Simulation summary

AlGaTe3 (Cc) (-2% biaxial strain in the (100) plane) was studied in DFT-HSE06, where its atomic volume equals 31 Å³ per atom.
LiBaF3 (Pm-3m) was studied in PET-MAD-S 1.6 (machine-learned potential), where its atomic volume equals 13 Å³ per atom.
Al₃Ge (Pm3̄m) was studied in DFT-r2SCAN, where its atomic volume equals 17 Å³ per atom.
Ba₃SrCaO₅ (Cm) was studied in DFT-r2SCAN, where its atomic volume equals 19 Å³ per atom.
Fe₅Li (P4/mmm) was studied in HSEsol, where its atomic volume equals 13 Å³ per atom.
PbZn3Se3Te (P3m1) was studied in HISS, where its atomic volume equals 27 Å³ per atom.
ScHfGa6 (P4/mmm) was studied in DFT (LDA), where its atomic volume equals 16 Å³ per atom.
Ga₇P₄N₃ (R3m) was studied in DFT-r2SCAN, where its atomic volume equals 16 Å³ per atom.
Within DFT (LDA), RbAgBr2 (R-3m) is found to have an atomic volume of 28 Å³ per atom.
LiNbO3-type ZnGeO₃ (R3c) was studied in DFT-r2SCAN, where its atomic volume equals 10 Å³ per atom.
Within DFT-PBEsol, GeBiO₂I (I4mm) is found to have an atomic volume of 20 Å³ per atom.
Within TM, Rb₂AuCl (Cmcm) is found to have an atomic volume of 35 Å³ per atom.
hcp Ir (under biaxial strain of +1.2% in the (112̄0) plane) was studied in DFT-HSE06, where its atomic volume equals 14 Å³ per atom. In the lab, unstrained Ir (Fm-3m) shows a volume of 14.15 Å³/atom (diffraction).
H₄PbNCl₃ (R3) (pressurized to 4 GPa) was studied in DFT-PBEsol, where its atomic volume equals 17 Å³ per atom.
Within DFT-r2SCAN, NiCuAl₂ (P6̄m2) is found to have an atomic volume of 13 Å³ per atom.
HfTi₂Pt₄P₄ (I4̄2m) was studied in DFT-PBEsol, where its atomic volume equals 18 Å³ per atom.
HgSbP (Cm) was studied in rVV10 (remark: doubtful: it relaxed to a cell whose proportions differ from the given one's by over 8%), where its atomic volume equals 29 Å³ per atom.
Within HISS, Sc₂SnP (Cmcm) is found to have an atomic volume of 21 Å³ per atom.
Mn₂B (I4/mcm) (under biaxial strain of +2% in the (100) plane) was studied in DFT-HSE06, where its atomic volume equals 9 Å³ per atom. Experimentally, unstrained Mn2B (I4/mcm) has a volume of 9.29 Å³/atom (diffraction).
CuAl2-type FeGe₂ (under biaxial strain of +0.8% in the (110) plane) was studied in DFT-PBEsol, where its atomic volume equals 14 Å³ per atom.
Within DFT-HSE06, C49-TiSi₂ (+3% axial strain in the [001] direction) is found to have an atomic volume of 14 Å³ per atom. Experimentally, unstrained TiSi2 (Fddd) has a volume of 14.14 Å³/atom (diffraction).
Within DFT-PBEsol, RbCd2BO3BrCl (R3) is found to have an atomic volume of 26 Å³ per atom.
Within rVV10, SnZr₃SeTe₇ (Pm) is found to have an atomic volume of 32 Å³ per atom.
Within DFT-PBEsol, ScRh₂NiB (P4/mmm) (under biaxial strain of -1.5% in the (110) plane) is found to have an atomic volume of 13 Å³ per atom.